Simulation summary

- alpha-Si3N4 [P31c], -0.8% uniaxial strain along [0001]: PET-OMAD-S+D3(BJ) (machine-learned potential) volume per atom 10 Å³ per atom; vs lab value: unstrained Si3N4 (P31c): volume 10.49 Å³/atom (diffraction)
- BP [P-6m2]: DFT (PBEsol) (remark: doubtful: it includes the strain energy of another functional's geometry) structural energy difference relative to the P63/mmc form 2.62 meV atom⁻¹
- high-temperature clinoenstatite (MgSiO3): PET-OMat-S (machine-learned potential) volume per atom 11 Å³ per atom; vs lab value: MgSiO3 (Pbca): volume 10.43 Å³/atom (diffraction)
- spinel CuGa2O4 [Fd-3m]: MACE-MPA-0 (machine-learned potential) volume per atom 11 Å³ per atom
- 2H-WSe2, +1.5% biaxial strain in the (0001) plane: PBE+D3(BJ) low-frequency dielectric constant 13; vs lab value: unstrained WSe2 (P63/mmc): static permittivity 9 (along c)
- MgZn3Se2Te2 [P3m1], +1.6% biaxial strain in the (0001) plane: AM05 conduction-band effective mass 0.14 mₑ
- TiAl2 [Cmmm], -2.4% uniaxial strain along [100]: MEAM (force field) wavenumber of the lowest-lying optical phonon at the Brillouin zone centre (negative if imaginary) 192.2 cm^-1
- Y2Ni8GaAl [Cmmm]: DFT (PBEsol) volume per atom 14 Å³ per atom
- NiSbSe4 [P2/m]: DFT (PBE) density of states N(E) averaged over approximately E_F ± 0.2 eV 0.480 states/eV per atom
- YSc4N5 [Immm], +1.6% biaxial strain in the (001) plane: r2SCAN meta-GGA volume per atom 12 Å³ per atom
- SnCdO2 [Cm], Cm order with 100% unlike pairs: DFT (PBE) formation energy from the elements -1.2 eV/atom
- ZrTiSi4 [Amm2], -3.6% biaxial strain in the (100) plane: MACE-MPA-0 (machine-learned potential) ΔE vs. the undeformed cell 34.67 meV atom⁻¹, mean in-plane stress σ_∥ (positive = tensile) -10.63 GPa
- phoenicochroite (CrPb2O5), +1.6% uniaxial strain along [100]: PET-MAD-S 1.6 (machine-learned potential) ΔE vs. the undeformed cell 0.845 meV atom⁻¹, uniaxial stress (tension positive) 1.046 GPa
- In2GaSe4 [P3m1], on the lattice of In2GaS4: PBE+D3(BJ) density of states N(E) averaged over approximately E_F ± 0.2 eV 0.439 states/eV per atom
- In2GaSb3 [Pm], +3% uniaxial strain along [001]: DFT (PBE) cell parameter a 7.920 angstrom, b 4.565 angstrom, unit cell dimension c 11.59 angstrom, volumetric mass density 5.267 g/cm3, average nearest-neighbor distance ⟨d_NN⟩ 2.789 angstrom, smallest first-neighbour distance of indium 2.833 angstrom
- Pb2HfSnO6 [Pmm2]: MACE-MPA-0 (machine-learned potential) volume per atom 14 Å³ per atom
- Al2B2N3As [Pmm2], on the lattice of Al2B2N3P: DFT (PBE) reciprocal of the direction-averaged inverse hole effective mass 0.668 mₑ
- Sr2ZrTiO6 [Fm-3m]: rigid-ion Morse (force field) structural energy difference relative to the P4/mmm form -9.69 meV atom⁻¹
- Pb2BiVO6 [P4/mmm], at 12 GPa: r2SCAN meta-GGA (remark: not the ground state) spin polarization ratio near the Fermi energy 81.92 %, largest local spin magnetic moment μ_spin 0.903 Bohr magnetons
- MnFePt2Ni4 [Pmmm]: DFT (PBEsol) (remark: doubtful: it includes the strain energy of another functional's geometry) formation energy from the elements -0.2 eV/atom
- Mg2SnTe3 [Immm]: MACE-MPA-0+D3(BJ) (machine-learned potential) formation energy from the elements -0.6 eV/atom
- MgZnO2 [R-3m]: DFT (PBE) bulk elastic modulus 174 GPa
- Ag2ZnSnS4 [Pmn2_1]: DFT (PBE) (remark: doubtful: it includes the strain energy of another functional's geometry) structural energy difference relative to the I-4 form 10.99 meV atom⁻¹
- La3In4Cl [I4/mcm]: PET-OMat-S (machine-learned potential) bulk elastic modulus 50 GPa
- WCrS6 [P4/mmm]: DFT (PBEsol) (remark: doubtful: the run may have ended in a false, metastable or unconverged electronic or spin state) density of states N(E) averaged over approximately E_F ± 0.2 eV 0.915 states/eV per atom, largest local spin magnetic moment μ_spin 0.001 Bohr magnetons
- CuInTe2 [C2/m]: DFT (PBE) cell parameter a 7.151 angstrom, b 4.150 angstrom, unit cell dimension c 7.203 angstrom, volumetric mass density 7.133 g/cm3, average nearest-neighbor distance ⟨d_NN⟩ 2.850 angstrom, lattice parameter β (conventional cell) 109.2 °; vs lab value: CuInTe2 (chalcopyrite, I-42d): density 6.1 g/cm³
- AlNbC2 [P63mc], on the lattice of GaNbC2: HSE06@PBE computed VBM–CBM gap 1.4 eV
- Na2ZnO2 [Ibam]: HSE06@PBE computed VBM–CBM gap 3.0 eV
- wurtzite InN: MACE-MPA-0 (machine-learned potential) volume per atom 16 Å³ per atom; vs lab value: volume 15.39 Å³/atom (diffraction)
- YScIn2N4 [Pmm2], +0.8% uniaxial strain along [100]: HSE06 hybrid DFT computed min. direct gap 2.401 eV
- SrPbTi2O6 [P4/mmm], +2.25% biaxial strain in the (001) plane: PET-MAD-S 1.6 (machine-learned potential) (remark: without LO-TO splitting) highest Γ-point phonon frequency 743 cm^-1
- PbV3Ge4 [Amm2]: DFT (PBE) total magnetic moment per atom 0.1 μB/atom